DFT results

DFT-HSE06 run on TiPdNiAl [F-43m], (110) surface, 10.6 Å film finished: calculated bandgap energy = 0.00 eV
DFT-HSE06 run on hafnium titanium chromium carbide (Hf₂TiCrC₄) [C2/m], (010) surface plane, 6.3 Å slab finished: calculated bandgap energy = 0.00 eV
DFT-r2SCAN run on rhodium aluminum boride (Rh₆Al₂B) [Fm3̄m], (111) surface plane, 13.5 Å slab finished: calculated bandgap energy = 0.00 eV
DFT-PBEsol run on cobalt iron selenide (CoFe₂Se₄) [C2/m], (010) surface plane, 5.2 Å slab finished: calculated bandgap energy = 0.00 eV
DFT-PBEsol run on La6Co2Pd, (11-20) film, about 14 Å thick ({10-10} on the underlying hexagonal axes) finished: calculated bandgap energy = 0.00 eV
DFT (LDA) run on W₂Mo₅ intermetallic [I4/mmm] finished: calculated bandgap energy = 0.00 eV
DFT-HSE06 run on Nb₂Sn intermetallic [I4/mmm], (001) surface plane, 18.1 Å slab finished: calculated bandgap energy = 0.00 eV
DFT-HSE06 run on Mg2GaSbN4 [Pmc21] finished: calculated bandgap energy = 2.08 eV
DFT-HSE06 run on TiMo₂ intermetallic [I4/mmm], (110) surface plane, 6.6 Å slab finished: calculated bandgap energy = 0.00 eV
DFT-r2SCAN run on YScCS [P63mc], (11-20) surface, 7.1 Å film finished: calculated bandgap energy = 1.20 eV
DFT-PBEsol run on MnCo₃Ni₆ intermetallic [P2₁/m] finished: calculated bandgap energy = 0.00 eV
vdW-DF-C09 run on Mg3YScCo2 [C2/m] finished: calculated bandgap energy = 0.00 eV
r2SCAN+D3(BJ)-ATM run on Ag₈In intermetallic [I4/mmm], (100) surface plane, 17.3 Å slab finished: calculated bandgap energy = 0.00 eV
GAM run on scandium niobate (ScNbO₄) [C2/c], (010) surface plane, 5.2 Å slab (remark: doubtful: the cells may differ in a second way, such as a distortion that only some of them made, so their differences needn't come from the stated change) finished: calculated bandgap energy = 3.56 eV; vs observed: bulk ScNbO4 (monoclinic wolframite-type, P2/c): band gap = 4.8 eV (powder, UV-vis diffuse reflectance)
PBEsol+DMFT run on CoFe [Pm-3m], (110) surface, 4.0 Å film finished: calculated bandgap energy = 0.00 eV; vs observed: bulk CoFe (phase not stated): band gap = 0 eV (metallic, no gap)
DFT-r2SCAN run on In₃P₂Sb [Cm] finished: calculated bandgap energy = 0.16 eV
DFT-HSE06 run on PtZnIn intermetallic [F4̄3m], (110) surface plane, 4.3 Å slab finished: calculated bandgap energy = 0.00 eV
r2SCAN+rVV10 run on MoPt₃Pd₃ intermetallic [P6₃/m], (0001) surface plane, 11.2 Å slab finished: calculated bandgap energy = 0.00 eV
HISS+SOC run on zirconium tin oxide (ZrSnO₄) [I4̄m2], (100) surface plane, 9.9 Å slab finished: calculated bandgap energy = 4.84 eV
WC run on SnPtS2Te2 [Imm2] finished: calculated bandgap energy = 0.00 eV
revTPSS run on Rb₂SrZn₂Se₃S [Cm] finished: calculated bandgap energy = 1.87 eV
HSE12s run on cobalt nickel indium antimonide (CoNiInSb) [P2₁], (100) surface plane, 9.7 Å slab finished: calculated bandgap energy = 0.00 eV
HISS run on CoPt₅ intermetallic [P6̄2m], (101̄0) surface plane, 12.3 Å slab finished: calculated bandgap energy = 0.00 eV
DFT (LDA) run on Ir2Sn3 [C2/c], (010) surface, 9.0 Å film finished: calculated bandgap energy = 0.00 eV